Calculated properties

Formula  Symmetry  System  measured  Method  Remark  Result
NH₄Cl  P4̄3m  -  -  revPBE  -  computed band-gap energy 4.75 eV
D023 HfAl₃  -  -  -  PBE+D3  -  volume per atom 16.6 Å^3/atom
ThSi  Pnma  -  formation enthalpy -126 kJ/mol (298 K)  hybrid DFT (HSE06)  -  E_form -0.81 eV per atom
Ca₃Cr₂Si₃O₁₂ garnet  -  -  -  PBE+U  in its own antiferromagnetic order  net magnetic moment μ 0.00 μB/atom
tetragonal CeVO₄  I4₁/amd  -  a = 7.398, c = 6.498 Å  hybrid DFT (HSE06)  -  lattice parameter a 7.399 Å; unit cell dimension c 6.475 Å
brannerite-type MgV₂O₆  -  -  a = 9.28, b = 3.501, c = 6.731 Å (powder, X-ray diffraction, on the paper's own axes)  vdW-DF-cx  -  lattice parameter a 9.283 Å; b-axis length 3.476 Å; unit cell dimension c 6.696 Å; β angle 113.34 °
K3YF6  P21/c  -  -  optB86b-vdW  -  volume per atom 18.5 Å^3/atom
EuPd₂Si₂  I4/mmm  -  -  r²SCAN0  the same as without the splitting, since it is a metal in r²SCAN0  highest Γ phonon frequency (with NAC) 363 cm^-1
PdPb₂  I4/mcm  -  Debye temperature 147 K (single crystal, calorimetric, normal-state low-temperature specific heat)  DFT (r2SCAN)  -  longitudinal wave velocity vl 2.86 km s⁻¹; transverse sound speed cT 1.25 km s⁻¹; Debye temperature TD 145 K
Ba₃GeS₅  Pnma  on the r2SCAN+rVV10 structure  band gap 3.0 eV (orthorhombic, single crystal)  PBE0  -  computed Eg (direct) 3.99 eV
YAB (YAl₃(BO₃)₄)  -  -  a = 9.287, c = 7.243 Å (X-ray powder diffraction)  B3LYP  -  lattice parameter a 9.313 Å; unit cell dimension c 7.309 Å
orthorhombic YFeO₃  -  on the r2SCAN+U structure  band gap 2.6 eV (n-type)  G0W0 from HSE06  -  computed Eg (direct) 4.42 eV